Comparing methods with experiment: bulk modulus

β-SiC. Calculations give 233 GPa with PBE0, 227 GPa with r²SCAN, 229 GPa with r2SCAN+rVV10, 212.7 GPa with GGA-PBE and 233 GPa with HSE. In the lab it is 224 GPa (β (cubic)).

Ruddlesden-Popper SrSm2Al2O7. Calculations give 176 GPa with GGA-PBEsol, 189 GPa with r²SCAN and 173.7 GPa with MACE-MPA-0 (machine-learned potential). In the lab it is 159.8 GPa (polycrystal, sound velocity).

diaspore (AlO(OH)) (Pnma). Calculations give 155 GPa with HSE, 155 GPa with PBE0, 141.8 GPa with GGA-PBE, 160 GPa with GGA-PBEsol and 155 GPa with r²SCAN. In the lab it is 145.3 GPa (ultrasonics by Haussühl).

α-Pa. Calculations give 99.77 GPa with r2SCAN+SOC, 100 GPa with r²SCAN, 85.28 GPa with PET-OMat-S (machine-learned potential) and 108.8 GPa with GGA-PBEsol. Measurements give 118 GPa (Pa-I, body-centered tetragonal, 298 K, isothermal, Birch-Murnaghan fit, high-pressure X-ray diffraction).

Hf2SnC MAX phase. Calculations give 149 GPa with GGA-PBEsol, 147 GPa with r²SCAN, 148 GPa with HSE, 158 GPa with DFT-LDA and 137 GPa with GGA-PBE. Measurements give 169 GPa (211 MAX phase, hexagonal, powder, 300 K, high-pressure energy-dispersive XRD in DAC).

Cs3Sb2Br9 (P-3m1). Calculations give 16 GPa with r2SCAN+rVV10. Experiment gives 13.1 GPa (trigonal layered halide perovskite, powder, high-pressure synchrotron XRD).

ErVO4 (I41/a). Calculations give 166 GPa with r²SCAN, 171 GPa with r2SCAN+rVV10 and 147 GPa with GGA-PBE. In the lab it is 158 GPa (high-pressure powder XRD in methanol-ethanol).

LaNiO3 (R-3c). Calculations give 174 GPa with r2SCAN+U, 190 GPa with GGA-PBEsol and 186 GPa with r²SCAN. Measurements give 188 GPa (powder, room-temperature measurement).